Calculated properties

We ran r2SCAN+rVV10 on TiGeTe6 [C2/m] and found that its volumetric mass density is 6.18 g cm⁻³, its decomposition energy (negative if stable) is -13 meV/atom and its cohesive energy of the solid is 3.34 eV atom⁻¹. As measured, TiGeTe6 (monoclinic) has a density of 6.39 g/cm³ (single crystal, 113 K, X-ray density). We ran r2SCAN on Sc₂ZrCo [Cmcm, orthorhombic] and found that its volumetric mass density is 4.95 g cm⁻³, its decomposition energy (negative if stable) is 52 meV/atom, its cohesive energy of the solid is 4.74 eV atom⁻¹ and its D(EF) is 0.81 per eV per atom. When MgIn₂GeN₄ [I4̄2m, tetragonal] is calculated with optB86b-vdW, the volumetric mass density is 5.77 g cm⁻³ and the decomposition energy (negative if stable) is 40 meV/atom. We ran evGW0 on AlNbCl₈ [Cmcm, orthorhombic] and found that its calculated energy band gap is 5.2 eV. When Sb₂Se₂S [Pnma, orthorhombic] is calculated with G0W0 with spin-orbit coupling, the calculated energy band gap is 1.6 eV. In experiments on Sb2Se2S (alloy, Pnma), the band gap is 1.25 eV (nanostructure, optical absorption). We ran r2SCAN+rVV10 on Be₅Te₃Se₂ [I4̄m2, tetragonal] and found that its ΔEf is -0.6 eV atom⁻¹. When magnesium aluminium oxide spinel [Fd3̄m, cubic] is calculated with r2SCAN, averaged at 300 K, over all directions, the mean hole effective mass mh* is 3.73 m_0. We ran r2SCAN+rVV10 on MnGe₂Se₄ [P1̄, triclinic] and found that its ΔEf is -0.4 eV atom⁻¹. When interstitial F in La4Pd3Sn [Pmm2] is calculated with r2SCAN, the binding energy of a single interstitial F atom is 5.21 eV, the relaxation volume Ω_rel of an interstitial fluorine atom is 5.5 Å³ and the net spin moment change of the simulation cell after inserting one fluorine atom is 0.00 μ_B. When a (101)-oriented surface of Er₂ZnS₄ [Pnma, orthorhombic] is calculated with band alignment in G0W0 (on r2SCAN's bands) (remark: about 1.1 eV less on a face of like energy), the G0W0 driving force for photocatalytic hydrogen evolution at pH 7 is 1.10 eV and the lower of the G0W0 driving forces for HER and OER on the most stable facet at pH 7 is 1.10 eV. We ran r2SCAN on LaIrIn4 [Cmcm] and found that its volumetric mass density is 9.16 g cm⁻³, its decomposition energy (negative if stable) is -4 meV/atom, its cohesive energy of the solid is 4.02 eV atom⁻¹ and its D(EF) is 0.34 per eV per atom. We ran r2SCAN on the (100) surface of Sc6IrAg5 [Cmmm] and found that its γ_surf is 1.2 J/m2. We ran r2SCAN+rVV10 on a (100)-oriented surface of BaRhZn₃ [Imma, orthorhombic] and found that its work function Φ is 3.3 eV. We ran r2SCAN on Cu₂HgSiTeS₃ [Cm, monoclinic] and found that its shear modulus of elasticity is 27 GPa and its Young's modulus is 71 GPa. When Ca₈GaCr₇F₄₀ [P1̄, triclinic] is calculated with r2SCAN+U (remark: the magnetic order is undecided), the net magnetic moment μ is 0.1 μB per atom. We ran r2SCAN on a (010)-oriented surface of Fe₂Ni [Cmcm, orthorhombic] and found that its γ_surf is 2.4 J/m2. When Y2Ru2O7 [Fd-3m] is calculated with r2SCAN (remark: the magnetic order is undecided), the maximum local magnetic moment is 1.18 μ_B and the Js is 0.00 T. Experiment gives Y2Ru2O7 (Fd-3m) an ordered moment of 1.36 μB (cubic pyrochlore, for Ru, neutron powder diffraction). We ran DD-RSH-CAM with spin-orbit coupling on inverse spinel dizinc stannate [P4₁22, tetragonal] and found that its calculated energy band gap is 4.8 eV. When CaAlB₃O₇ [Cmme, orthorhombic] is calculated with HSE06, the calculated direct gap Eg^dir is 7.26 eV. When Mg₃VO₄ [P2/c, monoclinic] is calculated with r2SCAN+U (on a learned potential's structures, which DFT didn't relax again where its forces were small, with any size correction from that potential's own relaxations) (remark: here with no correction for the supercell's size), the diffusion barrier of interstitial copper along the most favourable path is 0.36 eV. When a (0001)-oriented surface of Sc₁₀Ge₃Sb₃ [P6̄2m, hexagonal] is calculated with RPBE, the *NH adsorption energy ΔE from RPBE is -2.06 eV, the *NH₂ adsorption energy ΔE from RPBE is -1.57 eV and the E_ads(NH) − E_ads(NH₂) (RPBE) is -0.48 eV. We ran r2SCAN+U on CuNi9O10 [P-1] and found that its volume per atom is 9 Å3/atom. When a (110)-oriented surface of V₄MoMn [P4/mmm, tetragonal] is calculated with r2SCAN, the work function Φ is 4.6 eV. When Y₃AsO₆ [R3̄, rhombohedral] is calculated with r2SCAN, the ΔEf is -3.1 eV atom⁻¹. We ran r2SCAN on Na2AgP [P63/mmc] and found that its net magnetic moment μ is 0.0 μB per atom. We ran r2SCAN on interstitial He in HfO2 [Pca21] and found that its binding energy of a single interstitial He atom is -1.80 eV, its relaxation volume Ω_rel of an interstitial helium atom is 4.1 Å³ and its net spin moment change of the simulation cell after inserting one helium atom is 0.00 μ_B. We ran r2SCAN on the (112) surface of CuMgInTe3 [Cm] and found that its γ_surf is 0.4 J/m2. We ran HSE06 on LiYOSe [P4/nmm, tetragonal] and found that its net magnetic moment μ is 0.0 μB per atom. When LiCd2GaS4 [Pmn21] is calculated with r2SCAN (remark: with a line 90% as strong at 217 cm⁻¹), the frequency of the most intense Raman mode above 50 cm⁻¹ is 227 cm^-1. When BaTi2Ir2 [I4/mmm] is calculated with r2SCAN, the ΔEf is -0.6 eV atom⁻¹. When TaNbO₄ [I4₁/a, tetragonal] is calculated with HSE06, the calculated energy band gap is 1.3 eV. We ran LDA on Hf₃TaAl₂C₂ [P3m1, trigonal] and found that its volume per atom is 15 Å3/atom.